SmRe2Fe10 (No. 71) was studied in DFT (PBE), where its V/N equals 13.3 A^3/atom.
ordered Ga0.75Al0.25P (No. 156) (ε_[0001] = -1%, uniaxial) was studied in GW (G₀W₀@PBEsol), where its computed minimum direct energy gap equals 2.216 eV.
Within DFT (PBE), In2GaN3 (No. 139) (same cell size and shape as Sc2GaN3) is found to have a computed minimum direct energy gap of 1.842 eV.
An isolated sheet of SnS2 was studied in r2SCAN meta-GGA, where its ionization potential equals 7.14 eV.
Ca2ZrSnO6 (Amm2) was studied in BLYP (remark: doubtful), where its directional harmonic mean hole mass ⟨1/mh*⟩⁻¹ equals 1.701 mₑ.
Ti2PtNiSi2 (No. 11) (shear strain of +2.25% between the [100] and [010] directions) was studied in DFT (PBEsol) (remark: doubtful: the average over energy may be far from the value at the Fermi level itself, and can even change the other way), where its density of states N(E) averaged over approximately EF ± 0.4 eV equals 0.516 states/eV per atom.
Within PBE+D3(BJ), HfSSe (No. 12) is found to have a V/N of 23.0 A^3/atom.
Sc2GeSnO7 (Cm) was studied in MACE-MPA-0 (machine-learned potential) (remark: without LO-TO splitting), where its highest phonon wavenumber at q = 0 (without LO–TO splitting) equals 879 cm⁻¹.
Within DFT (PBEsol), inverse Heusler Mn2CoAl (biaxial ε∥ = +1.6%, (001) plane) (remark: doubtful) is found to have a V/N of 11.4 A^3/atom.
MgHgZn2S4 (No. 156) (biaxial ε∥ = -2.4%, (0001) plane) was studied in DFT (PBE), where its lattice parameter a equals 3.886 Å, its c-axis lattice parameter equals 13.34 Å, its density equals 4.605 g cm⁻³, its avg. NN distance rNN equals 2.385 Å, its minimum first-shell coordination distance d_min of Hg equals 2.538 Å and its maximum first-shell Hg–neighbour separation r_max equals 2.538 Å.
Within PW91, BaSnNb2O6 (No. 123) (remark: doubtful: it includes the strain energy of another functional's geometry) is found to have a heat of formation of -2.42 eV per atom.
Within PBE+D2, CdZrCSe (P3m1) is found to have a V/N of 22.1 A^3/atom.
Within HSE06@PBE, AuBiCl4 (No. 65) (under 6 GPa) is found to have a computed energy band gap of 1.93 eV.
MoWRh3Co3 (P-4m2) was studied in DFT (PBE), where its magnetic moment per atom equals 0.16 μB/atom.
cubic ZrO2 (Fm-3m) (at 6 GPa) was studied in DFT (PBE), where its V/N equals 10.8 A^3/atom. Measurements on ZrO2 (Fm-3m) at ambient pressure find a volume of 10.99 Å³/atom (diffraction).
Within SevenNet-0 (machine-learned potential), CsFeS2 (No. 71) (biaxial ε∥ = -1.5%, (001) plane) is found to have a strain energy of 1.504 meV atom⁻¹ and an avg. in-plane stress (+ = tension) of -0.559 GPa.